Computed values

formula  symmetry  system  functional  ionization potential [eV]  experiment
ordered GeS0.5Se0.5  No. 11  isolated sheet, 1L  HSE06@PBE  4.99  GeS0.5Se0.5 (alloy, Pnma): ionisation energy = 5.6 eV (XPS)